LiBaB9O15 (R-3c) by SCAN -> cell parameter a 11.002 Å, unit-cell parameter c 17.000 Å [experiment: a = 10.964, c = 17.033 Å (293 K, diffraction)]